{"compound": "lanthanum tantalate", "space_group": "P-4m2", "system": "in the unit cell of LuTaO4", "method": "MACE-MPA-0+D3(BJ) (machine-learned potential)", "lowest zone-center optical phonon frequency (negative if imaginary) [cm⁻¹]": 103.4}
{"compound": "RuRh2Ni", "space_group": "P3m1", "method": "DFT-PBEsol", "lowest zone-center optical phonon frequency (negative if imaginary) [cm⁻¹]": 102.8}
{"compound": "Al2AsSb", "space_group": "P4/mmm", "method": "DFT-PBEsol", "lowest zone-center optical phonon frequency (negative if imaginary) [cm⁻¹]": -50.08}
{"compound": "MgZnPI", "space_group": "P3m1", "method": "DFT-PBEsol", "lowest zone-center optical phonon frequency (negative if imaginary) [cm⁻¹]": 61.51}
{"compound": "tetradymite-type Sb2SeTe2", "space_group": "R-3m", "system": "+2% biaxial strain in the (0001) plane, other dimensions held", "method": "DFT (LDA)", "lowest zone-center optical phonon frequency (negative if imaginary) [cm⁻¹]": 47.64}
{"compound": "ZrTaCN", "space_group": "P4/mmm", "method": "DFT-PBEsol", "lowest zone-center optical phonon frequency (negative if imaginary) [cm⁻¹]": 178.8}
{"compound": "YAlGaN3", "space_group": "P3m1", "method": "PET-OMAD-S (machine-learned potential)", "lowest zone-center optical phonon frequency (negative if imaginary) [cm⁻¹]": 100.6}
{"compound": "ZrSiC2", "space_group": "P3m1", "method": "DFT-PBEsol", "lowest zone-center optical phonon frequency (negative if imaginary) [cm⁻¹]": 19.12}
{"compound": "ordered In0.75Ga0.25P0.5As0.5", "space_group": "Pmm2", "method": "DFT-PBEsol", "lowest zone-center optical phonon frequency (negative if imaginary) [cm⁻¹]": 51.53}
{"compound": "Ta3W2C5", "space_group": "R-3m", "method": "PET-OMat-S (machine-learned potential)", "lowest zone-center optical phonon frequency (negative if imaginary) [cm⁻¹]": 51.39}
{"compound": "ZnCo2Ge", "space_group": "Fm-3m", "method": "DFT-r2SCAN", "lowest zone-center optical phonon frequency (negative if imaginary) [cm⁻¹]": 202.1}
{"compound": "zincblende gallium arsenide", "space_group": "F-43m", "system": "+2% biaxial strain in (001), no Poisson relaxation", "method": "bond-order (force field)", "lowest zone-center optical phonon frequency (negative if imaginary) [cm⁻¹]": 290.8}
{"compound": "cubic LaAlO3", "space_group": "Pm-3m", "method": "CHGNet 0.3.0 (machine-learned potential)", "lowest zone-center optical phonon frequency (negative if imaginary) [cm⁻¹]": 90.01}
{"compound": "PtLiSi", "space_group": "F-43m", "system": "+3% biaxial strain in (001), no Poisson relaxation", "method": "DFT-PBEsol", "lowest zone-center optical phonon frequency (negative if imaginary) [cm⁻¹]": 228.1}
{"compound": "Al6PAs5", "space_group": "Pm", "method": "DFT-PBEsol", "lowest zone-center optical phonon frequency (negative if imaginary) [cm⁻¹]": 65.00, "mean electronic dielectric constant ε∞": 9.349, "orientationally averaged refractive index in the long-wavelength limit": 3.058}
{"compound": "cubic Laves phase yttrium dialuminide", "system": "ε_biax = +1% in the (001) plane", "method": "DFT-PBEsol", "lowest zone-center optical phonon frequency (negative if imaginary) [cm⁻¹]": 153.7}
{"compound": "B1 cesium chloride", "system": "uniaxial strain ε = +2% along [110]", "observed": "unstrained CsCl (Pm-3m): electronic permittivity = 2.6 (table mostly at 300 K)", "method": "RPBE", "lowest zone-center optical phonon frequency (negative if imaginary) [cm⁻¹]": 65.77, "mean electronic dielectric constant ε∞": 2.199}
{"compound": "AgZn2InSe4", "space_group": "I-42m", "method": "PET-OMAD-S (machine-learned potential)", "lowest zone-center optical phonon frequency (negative if imaginary) [cm⁻¹]": 48.49}
{"compound": "Na6SbAsO8", "space_group": "P23", "method": "MACE-MPA-0 (machine-learned potential)", "lowest zone-center optical phonon frequency (negative if imaginary) [cm⁻¹]": 27.36}
{"compound": "InSb3Se2Te4", "space_group": "Pm", "method": "PET-MAD-S 1.6+D3(BJ) (machine-learned potential)", "lowest zone-center optical phonon frequency (negative if imaginary) [cm⁻¹]": 41.31}
{"compound": "WC-type niobium nitride", "method": "DFT-PBEsol", "lowest zone-center optical phonon frequency (negative if imaginary) [cm⁻¹]": 525.4}
{"compound": "CaMgGeSe3", "space_group": "P-6", "method": "DFT-PBE", "lowest zone-center optical phonon frequency (negative if imaginary) [cm⁻¹]": -140.4}
{"compound": "defect chalcopyrite cadmium thiogallate", "space_group": "I-4", "observed": "electronic permittivity = 6.2 (along c, 300 K), refractive index = 2.3 (in the basal plane)", "method": "DFT-PBE", "lowest zone-center optical phonon frequency (negative if imaginary) [cm⁻¹]": 79.16, "mean electronic dielectric constant ε∞": 5.856, "orientationally averaged refractive index in the long-wavelength limit": 2.420, "double refraction (ne − no)": 0.003}
{"compound": "ordered SnS0.5Se0.5", "space_group": "R-3m", "method": "DFT (LDA)", "lowest zone-center optical phonon frequency (negative if imaginary) [cm⁻¹]": 39.00}